First-principles data

PBEsol gives In (I4/mmm) (remark: doubtful: the k-mesh, or the interpolation on it, may be too coarse) a lattice constant a of 3.451 angstrom, a cell length c of 4.284 angstrom and a mean distance to the closest neighbouring atom of 3.247 angstrom. When In (I4/mmm) is measured, a = 3.252, c = 4.946 Å (tetragonal, 299 K).

r2SCAN gives tetragonal YBa2Cu3O6 (P4/mmm) a V/N of 14.7 Å³/atom. Experimentally, it has a volume of 14.75 Å³/atom (diffraction).